First-principles data

formula & space group & case & experiment & method & remark & result \\
\hline
BaFe2PAs & I4mm, no. 107 & - & - & LAK & - & average DOS within approximately ±0.2 eV of the Fermi level 0.557 states/eV per atom \\
Zn2SbBr & R-3m, no. 166 & - & - & MACE-MPA-0 (machine-learned potential) & - & c11 43.45 GPa; c12 43.45 GPa; c13 29.35 GPa; c33 61.71 GPa; c44 0.44 GPa \\
Nb & Im-3m & - & - & GGA-PBE & - & average DOS within approximately ±0.2 eV of the Fermi level 1.540 states/eV per atom; mean Fermi speed 5.526 10⁵ m/s \\
MgLaLuO4 & I4mm & at 1.5 GPa & - & MACE-MPA-0 (machine-learned potential) & - & volume per atom 12.6 Å3/atom \\
Cr2MoN3 & P-62c, no. 190 & - & - & SevenNet-l3i5 (machine-learned potential) & - & volume per atom 8.9 Å3/atom \\
NaInTe2 & I4/mcm & at 1 GPa & NaInTe2 (I4/mcm) at ambient pressure: volume 31.53 Å³/atom (diffraction) & GGA-PBEsol & - & volume per atom 28.9 Å3/atom \\
IrCu & P-6m2, no. 187 & - & - & PET-OMat-S (machine-learned potential) & - & c44 48.49 GPa \\
GaAs & F-43m, no. 216 & fixed GaP cell & unstrained GaAs (F-43m): shear modulus 46.6 GPa, Young's modulus 118 GPa, C12 53.2 GPa; unstrained GaAs (zinc blende, F-43m): C11 118.8 GPa, C44 59.5 GPa (single crystal, 300 K) & GGA-PBE & - & Voigt–Reuss–Hill shear modulus 44.49 GPa; Young's modulus (Voigt–Reuss–Hill average) 117.2 GPa; c11 146.0 GPa; c12 87.88 GPa; c44 59.20 GPa \\
SnGeSSe & - & free-standing 2D crystal, uniaxial strain ε_xx = +2%, x ∥ shortest lattice vector & - & HSE06@PBE & - & calculated E_g 1.53 eV \\
TaWN2 & Pmm2 & +0.5% biaxial strain in the (010) plane & - & GGA-PBEsol & without LO-TO splitting & highest optical phonon frequency at Γ 594 cm⁻¹ \\
YLiSi & P-62m, no. 189 & - & - & PET-OMat-S (machine-learned potential) & - & formation enthalpy -0.62 eV atom⁻¹ \\
LaFeO3 & R-3c, no. 167 & under 4 GPa & - & GGA-PBEsol & - & volume change -2.211 % \\
Mg4SeTe3 & P3m1, no. 156 & - & - & SevenNet-l3i5 (machine-learned potential) & - & lowest q = 0 optical phonon frequency ν_opt (minus sign if imaginary) 32.36 cm⁻¹ \\
Pr2Cr17B3 & R-3m, no. 166 & - & - & GGA-PBE & - & a-axis lattice constant 8.947 angstrom; unit-cell edge length c 12.60 angstrom \\
SrAlGe & P-6m2, no. 187 & fixed BaAlGe cell & - & MACE-MPA-0 (machine-learned potential) & - & lowest q = 0 optical phonon frequency ν_opt (minus sign if imaginary) -73.17 cm⁻¹ \\
Zr3N4 & Fd-3m, no. 227 & - & Zr3N4 (I-43d): volume 10.94 Å³/atom (diffraction) & GGA-PBEsol & - & volume per atom 13.4 Å3/atom \\
TiGeSiO6 & P2, no. 3 & -3.6% [001] uniaxial strain & - & PBE0 & - & calculated E_g 6.76 eV \\
Mn3Co6Ga2Sn & P-3m1 & - & - & GGA-PBE & doubtful & average DOS within approximately ±0.4 eV of the Fermi level 0.716 states/eV per atom; maximum site-projected spin moment 2.905 μB \\
BeZnS2 & P3m1 & -3% biaxial strain in the (0001) plane & - & MACE-MPA-0 (machine-learned potential) & - & strain energy per atom 16.97 meV/atom; half-trace of the in-plane stress tensor (compression negative) -5.518 GPa \\
Si4C3Ge & Pmm2 & - & - & rev-vdW-DF2 & - & maximum first-shell bond length around silicon 2.442 angstrom \\
InBAsSb & R3m & - & - & vdW-DF-C09 & - & average DOS within approximately ±0.2 eV of the Fermi level 0.343 states/eV per atom; mean Fermi speed 8.956 10⁵ m/s \\
SrCaPI & Pmm2, no. 25 & under 4.5 GPa & - & GW (G0W0@PBEsol) & - & calculated direct band gap 2.101 eV \\
Al4TeSeS2 & P3m1, no. 156 & - & - & PBE+D3(BJ) & - & volume per atom 24.3 Å3/atom \\
Ru2FeSn & Fm-3m, no. 225 & - & - & GGA-PBE & - & volumetric mass density 10.37 g/cm³ \\
MgZn5O6 & R3, no. 146 & - & - & optB88-vdW & - & formation enthalpy -1.91 eV atom⁻¹ \\
HfSiO4 & P2, no. 3 & - & HfSiO4 (I41/amd): volume 10.73 Å³/atom (diffraction) & PET-MAD-S 1.6 (machine-learned potential) & - & volume per atom 16.5 Å3/atom \\
RbSnBr3 & Pm-3m, no. 221 & under 2 GPa & - & PET-OMat-S (machine-learned potential) & without LO-TO splitting & highest optical phonon frequency at Γ 103 cm⁻¹ \\
Ta3Nb5N8 & P3m1, no. 156 & +1.5% [0001] uniaxial strain & - & r²SCAN & - & average lateral strain -0.245 % \\
In2GaN3 & I4/mmm, no. 139 & fixed Sc2GaN3 cell & - & GGA-PBEsol & - & ⟨d_NN⟩ 2.124 angstrom; In-site bond length averaged over the 6 nearest neighbours 2.222 angstrom \\
zinc-blende AlP & F-43m & - & zone-centre TO phonon 54.5 meV, or 440 cm⁻¹ (zincblende) & PBEsol+D3(BJ) & without LO-TO splitting & highest optical phonon frequency at Γ 447 cm⁻¹ \\
WReO6 & Pmma, no. 51 & - & - & LDA & - & Voigt–Reuss–Hill shear modulus 76.17 GPa; Young's modulus (Voigt–Reuss–Hill average) 183.2 GPa; Poisson's ratio from the Hill-averaged bulk and shear moduli 0.203 \\
rock-salt PbS & - & +1.6% [001] uniaxial strain & unstrained PbS (Fm-3m): hole mass 0.1 m_e & r²SCAN & - & reciprocal of the direction-averaged inverse hole effective mass 0.148 m₀; strain energy per atom 2.535 meV/atom; σ_uniaxial (tensile > 0) 1.962 GPa \\